Calculated properties

ordered Sn0.25Si0.75O2 (Fmm2, orthorhombic) by r²SCAN (remark: doubtful) => harmonic mean of the directional hole effective masses 2.024 m_0
Cu3NbTi (I4mm, tetragonal) by PET-OMat-S (machine-learned potential) => formation energy 0.0 eV per atom
AlGa4As2Sb3 (R3m, rhombohedral) by PET-MAD-S 1.6 (machine-learned potential) (remark: without LO-TO splitting) => highest Γ-point phonon frequency 361 cm^-1
Al2YLaO6 (P4/mmm, tetragonal), under 2.5 GPa by GGA-PBE => cell parameter a 3.755 Å, lattice constant c 7.506 Å, ρ 5.928 g cm⁻³, average nearest-neighbour interatomic distance 2.021 Å, smallest first-neighbour distance of lanthanum 2.655 Å, longest La bond length in the first coordination shell 2.694 Å
HfSnTi2O8 (P2) by r²SCAN => calculated direct band gap 3.538 eV
CdSn3O4 (P3m1, trigonal) by rev-vdW-DF2 => formation energy -1.2 eV per atom
Sb6AlP4As3 (R3m) by MACE-MPA-0 (machine-learned potential) => formation energy 0.0 eV per atom
ordered CdTe0.5Se0.5 (P4/mmm, tetragonal) by rev-vdW-DF2 => average DOS within approximately ±0.2 eV of the Fermi level 0.337 states/eV per atom, mean Fermi velocity ⟨v_F⟩ 4.625 10⁵ m/s, Voigt–Reuss–Hill shear modulus 25.09 GPa, Young's modulus (Voigt–Reuss–Hill average) 65.58 GPa, single-crystal elastic constant C11 88.49 GPa, single-crystal elastic constant C12 49.62 GPa
RuCoNiGe6 (P3m1) by SevenNet-0 (machine-learned potential) => lowest optical phonon frequency at Γ (imaginary shown as negative) 36.63 cm^-1
HfSiCSn (Pmm2, orthorhombic) by rev-vdW-DF2 (remark: doubtful) => mean Fermi velocity ⟨v_F⟩ 3.373 10⁵ m/s
Zr2PbBaO6 (P4/mmm, tetragonal) by GGA-PBE (remark: doubtful) => harmonic mean of the directional hole effective masses 1.545 m_0
InGaPAs (I212121), -0.5% uniaxial strain along [010] by HSE06@PBE => calculated E_g 1.1 eV
wurtzite zinc sulphide (P6_3mc, hexagonal) by GGA-PBEsol => calculated direct band gap 1.926 eV; vs experimental value: band gap 3.91 eV (2H, 2 K, gap at Gamma)
InSbTe3, two-dimensional (2D) nanosheet, in-plane ε_xx = ε_yy = -1.5% by PW91 => calculated direct band gap 1.052 eV
Ge2As2Te5 (P-3m1), +2.4% biaxial strain in the (0001) plane by HSEsol (remark: doubtful: the step to a band edge, which was taken from another method's bands, may not hold here) => calculated direct band gap 0.609 eV
ordered W0.5Mo0.5C (Pmm2, orthorhombic) by PET-MAD-S 1.6 (machine-learned potential) => formation energy -0.2 eV per atom
ordered Sn0.2Si0.3Ge0.5 (C2, monoclinic), -1% uniaxial strain parallel to [100] by GGA-PBE => calculated E_g 0.5 eV
hexagonal chromium disilicide, +1.2% uniaxial strain parallel to [0001] by r²SCAN => harmonic mean of the directional hole effective masses 1.171 m_0, E(ε) − E(0) 2.059 meV per atom, tension-positive uniaxial stress 4.670 GPa; vs experimental value: unstrained CrSi2 (C40, P6222): hole mass 5 m_e (density-of-states, approximate)
TiSi2C3 (I-4m2, tetragonal), -2% (001) biaxial strain by GGA-PBE => cell parameter a 3.101 Å, lattice constant c 13.89 Å, ρ 3.482 g cm⁻³, average nearest-neighbour interatomic distance 1.911 Å, smallest first-neighbour distance of titanium 2.018 Å, longest Ti bond length in the first coordination shell 2.018 Å
CdMg3S3Te (P3m1), +2% biaxial strain in the (0001) plane, other dimensions held by r²SCAN => harmonic mean of the directional hole effective masses 0.519 m_0, E(ε) − E(0) 7.049 meV per atom, mean in-plane normal stress in the tension-positive convention 2.221 GPa
MgSiP2 (magnesium silicon phosphide) (Pna2_1, orthorhombic) by HSE03 => calculated E_g 2.4 eV; vs experimental value: MgSiP2 (chalcopyrite, I-42d): band gap 2.03 eV
corundum-type Ta2Mg4O9 (P-3c1, trigonal), -2.4% (11-20) biaxial strain by HSE06@PBE => calculated E_g 6.0 eV
BaNiS2 (P4/nmm), +2% uniaxial strain along [110] by vdW-DF2 (remark: doubtful) => average DOS within approximately ±0.2 eV of the Fermi level 0.645 states/eV per atom
ZrHf2S6 (C2/m, monoclinic), -0.5% (001) biaxial strain by LDA (remark: doubtful) => effective mass of electrons 0.51 m_0
Ge2P2Te, sheet, +2.4% biaxial strain in its plane by LDA => workfunction 5.1 eV
Al2NBr (R3m, rhombohedral), under 1 GPa by GGA-PBEsol => calculated E_g 0.7 eV
NiFe5 (Cmmm, orthorhombic), -1.5% (001) biaxial strain by PET-OMat-S (machine-learned potential) => average volume per atom 11 Å^3/atom
cubic perovskite cesium trichlorocuprate(II) by SCAN => average volume per atom 24 Å^3/atom; vs experimental value: CsCuCl3 (P6122): volume 26.94 Å³/atom (diffraction)
Cd2PCl (R3m), +1.6% biaxial strain in the (0001) plane by vdW-DF-cx => E(ε) − E(0) 4.280 meV per atom, mean in-plane normal stress in the tension-positive convention 1.522 GPa
Ba2SrTi3O9 (P4mm) by SevenNet-0 (machine-learned potential) => lowest optical phonon frequency at Γ (imaginary shown as negative) -57.66 cm^-1
Gd8CoHg3 (P63mc) by PBE+U => average volume per atom 28 Å^3/atom
CuPdCoFe (Pmmm, orthorhombic) by revPBE => total magnetic moment per atom 1.2 μB per atom